Computed values

| Formula | Symmetry | Theory | Remark | Highest optical phonon frequency at Γ [cm-1] | measured |
|---|---|---|---|---|---|
| KAsF6 | R-3m | DFT-PBEsol | without LO-TO splitting | 665 | KAsF6 (R-3): highest zone-centre phonon 703 cm⁻¹ (powder, infrared absorption) |